formula  space group  functional  volume [Å³/atom]  experiment
MgAs2O6  C2/c  HSE06  13  -
Ca3PbCdS5  Cm  r2SCAN  23  -
InGa15As16  P3m1  r2SCAN  23  -
SrRuO4  P-6  r2SCAN  17  -
Fe2Cr3O12  R-3  r2SCAN+U  15  -
HfZrO4  P21/c  r2SCAN+rVV10  13  -
Co7PtAs16O48  C2/m  r2SCAN+U  10  -
Mg2As2O7  Fd-3m  HSEsol  9  Mg2As2O7 (C2/m): volume = 11.77 Å³/atom (diffraction)
LiAl2SbTe2  I-4m2  r2SCAN+D4  29  -
PdRuSbTe3  P21  r2SCAN+rVV10  24  -
RuP4O11  P-1  r2SCAN+rVV10  13  -
TaRePtZn  F-43m  r2SCAN  15  -